Calculated properties

We ran PBEsol on indium replacing lead (site 1 of 2) in PbCdSe2 (lead cadmium selenide) in No. 12 (1 out of 12) and found that its substitution energy is 0.38 eV.
When the (001) surface of TaPd3 in Pmmn (14.5 Å film) is calculated with MS-PBEl (remark: doubtful: it includes the strain energy of another functional's geometry), the surface energy σ is 1.79 J/m^2.
We ran HSE06 on the (010) surface of PbO in P212121 (8.2 Å film) and found that its theoretical direct gap Eg,dir is 3.060 eV. Experiment gives bulk PbO (P4/nmm) a smallest direct gap of 2.84 eV (300 K, optical absorption).
When the (11-20) surface of BaPt3 in R-3m (6.8 Å film) is calculated with HSE06, the work function is 3.68 eV.
When Ti3GeC in No. 63 is calculated with SevenNet-l3i5 (machine-learned potential), the K0 is 151 GPa.
When Zn25Fe2Se27 (zinc iron selenide) in No. 44 (two dopants in close proximity) is calculated with r2SCAN+rVV10, the cell spin magnetic moment is 8 Bohr magnetons and the highest spin moment of any atom is 3.441 Bohr magnetons.
We ran WC on the (110) face of Mg-Zn-In compound Mg3ZnIn2 in No. 123 (6.7 Å slab) and found that its work function is 3.55 eV.
We ran HSE06 on TaNbVO6 (tantalum niobium vanadium oxide) in No. 8 and found that its average bond length from Ta to its 6 closest atoms is 2.012 angstrom and its average bond length from Nb to its 6 closest atoms is 2.014 angstrom.
When the (010) surface of Sc2Ga3AlN6 in Cmmm (12.8 Å film) is calculated with PET-OMat-S (machine-learned potential), the surface energy σ is 0.73 J/m^2.
We ran HISS on the Pd-Au compound Pd3Au7 in No. 12 and found that its density of states within about 0.4 eV of the Fermi energy is 0.230 states/eV per atom.
We ran PBEsol on CdZnHgMgS4 in No. 6 (remark: doubtful: it relaxed to a cell whose proportions differ from the given one's by over 8%) and found that its ΔEf is -0.76 eV per atom.
When aluminum replacing hafnium (8-fold site) in Hf5Si3 (hafnium silicide) in No. 193 (1 out of 20) is calculated with r2SCAN, the density of states within about 0.4 eV of the Fermi energy is 0.476 states/eV per atom.
We ran MS1 on the neutral antimony vacancy in Pd5Cu2Sb (palladium copper antimonide) in No. 12 (32-atom cell, chemical potentials of the pure elements) (remark: doubtful: it includes the strain energy of another functional's geometry) and found that its formation energy is 3.26 eV.
When the (10-10) face of Y3NiAl3Ge2 (yttrium nickel aluminum germanide) in No. 189 (17.9 Å slab) is calculated with r2SCAN+rVV10, the work function is 3.09 eV.
We ran r2SCAN on a neutral nickel antisite on the gallium site in Mn-Ru-Ni-Ga compound MnRuNiGa in No. 216 (32-atom cell, chemical potentials of the pure elements) and found that its formation energy is 1.84 eV.
When Hf4MoWSi4 (hafnium molybdenum tungsten silicide) in No. 83 is calculated with PET-OMat-S (machine-learned potential), the K0 is 173 GPa.